Computed values

Q: What does DFT (LDA) give for Heusler Co₂TiGa?
A: The formation energy per atom is -0.60 eV/atom.
In the lab, Co2TiGa (Fm-3m) shows a formation enthalpy of -216.8 kJ/mol (powder, 298 K, high-temperature direct synthesis calorimetry).

Q: What does r2SCAN0 give for perovskite potassium magnesium trifluoride?
A: The ε∞ is 1.96.
Measurements on KMgF3 (Pm-3m) find an electronic permittivity of 1.85 (single crystal, infrared reflectivity at room temperature).

Task: estimate the MACE-MPA-0 (a learned potential that was trained on PBE), at its own relaxed structure and not DFT's result for chalcocyanite (copper(II) sulfate).
Answer: formation energy per atom -0.98 eV/atom
When it is measured, the formation enthalpy is -771.4 kJ/mol (298 K).

Task: estimate the MS2 result for half-Heusler LiCdP.
Answer: cell length a 6.065 angstrom
In the lab, LiCdP (F-43m) shows a = 6.087 Å (MgAgAs type).

Task: estimate the AM05 result for MAX-phase Ti₂AlN.
Answer: formation energy per atom -1.24 eV/atom

Task: estimate the revTPSS result for erbium monosilicide [Cmcm].
Answer: V/N 20.4 Å³/atom
Experiment gives it a volume of 20.52 Å³/atom (diffraction).

Task: estimate the optB86b-vdW result for γ-lithium aluminum oxide.
Answer: longitudinal acoustic velocity (vL) 7.95 km s⁻¹, transverse sound velocity vt 4.42 km s⁻¹ and characteristic Debye temperature Θ 664 K
In experiments on LiAlO2 (phase not stated), the Debye temperature is 676 K (calorimetric, low-temperature heat capacity).

Task: estimate the MS2 result for lanthanum vanadate [P2₁/c].
Answer: calculated smallest direct band-gap energy Eg,dir 3.97 eV